formula, space group, case, method, result, observed
Fe1 Mn1 Ni1, No. 156, -, DFT (PBEsol), average DOS within approximately ±0.2 eV of the Fermi level 1.289 states/eV per atom; Fermi-surface average of vF 2.781 10⁵ m/s; Hill-averaged shear modulus GH 144.1 GPa; VRH-averaged elastic modulus E 369.1 GPa; elastic stiffness constant C11 530.5 GPa; elastic stiffness constant C12 196.8 GPa, "Fe1 Mn1 Ni1 (alloy, Fm-3m): shear modulus 76.1 GPa (293 K)"
gold (110), -, 10.1 Å thick film, DFT (PBEsol), average DOS within approximately ±0.2 eV of the Fermi level 0.329 states/eV per atom, -
As2 Cu1 Sn1 (110), No. 122, 6.2 Å thick film, DFT (PBE), average DOS within approximately ±0.2 eV of the Fermi level 0.329 states/eV per atom, -
Nb3 Ta1, No. 225, -, DFT (PBE), average DOS within approximately ±0.2 eV of the Fermi level 1.446 states/eV per atom; Fermi-surface average of vF 5.260 10⁵ m/s, -
Co1 Ge1 Ni1 Si1 (100), No. 4, 9.0 Å thick film, DFT (PBEsol), average DOS within approximately ±0.2 eV of the Fermi level 0.531 states/eV per atom, -
dinickel boride, No. 140, -, DFT-LDA, average DOS within approximately ±0.2 eV of the Fermi level 0.629 states/eV per atom, -
Si4 Ti1 Zr1 (110), No. 22, 6.4 Å thick film, DFT (PBEsol), average DOS within approximately ±0.2 eV of the Fermi level 0.573 states/eV per atom, -
Ge2 Hf1 Ti1 (010), No. 38, 5.7 Å thick film, MS2, average DOS within approximately ±0.2 eV of the Fermi level 0.803 states/eV per atom, -
dhcp aluminum, -, -, r2SCAN meta-GGA, average DOS within approximately ±0.2 eV of the Fermi level 0.369 states/eV per atom; Fermi-surface average of vF 13.47 10⁵ m/s, -
Ge1 Ni2 Si1, No. 26, -, DFT (PBE), average DOS within approximately ±0.2 eV of the Fermi level 0.279 states/eV per atom, -
Al1 Sc3, No. 194, -, r2SCAN meta-GGA, average DOS within approximately ±0.2 eV of the Fermi level 1.453 states/eV per atom, -
bismuth oxytelluride, No. 139, -, PBE+D4, average DOS within approximately ±0.2 eV of the Fermi level 0.038 states/eV per atom, -
TiNbCu4, Amm2, "(110) surface, 3.8 Å film", DFT (PBEsol), average DOS within approximately ±0.2 eV of the Fermi level 0.909 states/eV per atom, -
ThGe2, -, "(001) film, about 10 Å thick", DFT-LDA, average DOS within approximately ±0.2 eV of the Fermi level 0.576 states/eV per atom, -
C1 Hf2 Si1 (100), No. 31, 4.8 Å thick film, DFT (PBEsol), average DOS within approximately ±0.2 eV of the Fermi level 0.771 states/eV per atom, -
half-Heusler NiMnSb (110), No. 216, 8.4 Å thick film, DFT (PBE), average DOS within approximately ±0.2 eV of the Fermi level 0.335 states/eV per atom; spin polarization around the Fermi energy 62.72 %; maximum site-projected spin moment 3.843 μB, -